Calculated properties

rhombohedral CdNi4Ga3 [R-3m] | DFT (r2SCAN) | volume per atom 12.7 A^3/atom
Pt3RuNi4 [Pmm2] | hybrid DFT (HSE06) (remark: doubtful) | volume per atom 13.3 A^3/atom
monoclinic TaMo4 [C2/m] | DFT (r2SCAN) | volume per atom 16.1 A^3/atom
monoclinic Mg2PbZnTe4 [Pm], under uniaxial strain of +1.5% in the [100] direction | PET-MAD-S 1.6 (machine-learned potential) | volume per atom 34.6 A^3/atom
cubic La6BiSe8 [Fm-3m] | MS-PBEl | volume per atom 30.1 A^3/atom
orthorhombic Cu2CdTiSe4 [Amm2] | PET-MAD-S 1.6 (machine-learned potential) | volume per atom 23.4 A^3/atom
gamma-trititanium pentoxide | DFT (PBEsol) | volume per atom 10.5 A^3/atom; vs experimental value: volume = 10.68 Å³/atom (300 K, diffraction)
tetragonal C2ZnN2 [I-42d], at 8 GPa | r2SCAN+D3(BJ) | volume per atom 13.2 A^3/atom
tetragonal NiBi2O6 [P42/mnm], FM | DFT (r2SCAN) | volume per atom 12.6 A^3/atom
NaSrPbNbO6 [F-43m] | DFT (r2SCAN) | volume per atom 13.7 A^3/atom
tetragonal Fe4CoPd2Ni [I4/mmm], (001) biaxial strain, ε = +2.4% | EAM (force field) | volume per atom 12.6 A^3/atom
tetragonal NbCo4Ge3 [I4/mmm] | DFT (r2SCAN) (remark: doubtful: it relaxed to a cell whose proportions differ from the given one's by over 8%) | volume per atom 12.7 A^3/atom
tetragonal Cs2RbVOF5 [I4mm] | DFT (PBEsol) | volume per atom 19.0 A^3/atom
orthorhombic perovskite barium titanate | AM05 | volume per atom 12.9 A^3/atom; vs experimental value: volume = 12.85 Å³/atom (diffraction)
Y8GaSb3Te4 [R-3m] | DFT (PBEsol) | volume per atom 28.1 A^3/atom
CsMgF3 [Pm-3m], started as P4/mbm | r2SCAN+D3(BJ)-ATM | volume per atom 14.6 A^3/atom
H8N2ClF [F-43m] | DFT (PBEsol) | volume per atom 7.5 A^3/atom
Cs4AsI [P4/mmm], P2/m order with 67% unlike pairs | PET-MAD-S 1.6 (machine-learned potential) | volume per atom 58.2 A^3/atom
In3Y4BN8 [P3m1] | DFT (r2SCAN) | volume per atom 16.0 A^3/atom
orthorhombic WSn2 [Fddd] | hybrid DFT (HSE06) | volume per atom 20.6 A^3/atom
cubic ReNiSn [F-43m] | PET-OMat-S (machine-learned potential) | volume per atom 17.3 A^3/atom
orthorhombic MnFe [Cmmm], (010) biaxial strain, ε = +2.4% | DFT (r2SCAN) (remark: doubtful: it relaxed to a cell whose proportions differ from the given one's by over 8%) | volume per atom 13.4 A^3/atom
trigonal HfZrTiSe6 [P312] | r2SCAN+rVV10 | volume per atom 24.4 A^3/atom
cubic selenium [Pm-3m] | DFT-LDA | volume per atom 21.4 A^3/atom; vs experimental value: Se (P21/c): volume = 28.47 Å³/atom (173 K, diffraction)